DFT results

Task: estimate the DD-RSH-CAM result for rhombohedral MgHgZn$_{2}$S$_{4}$ (R3m, no. 160).
Answer: calculated minimum direct band gap 2.466 eV

Q: What does HSEsol give for monoclinic MgZnO$_{2}$ (C2/m, no. 12)?
A: The calculated minimum direct band gap is 4.168 eV.
Experiment gives MgZnO2 (alloy, P63mc) a band gap of 4.5 eV (film).

Q: What does TPSSh give for monoclinic Li$_{2}$LuBiTe$_{4}$ (P2/m, no. 10)?
A: The calculated minimum direct band gap is 1.989 eV.

Q: What does HISS give for tetragonal Ag$_{2}$NaNbSe$_{4}$ (I-42m, no. 121) (using the K$_{2}$NaNbSe$_{4}$ cell parameters)?
A: The calculated minimum direct band gap is 1.865 eV.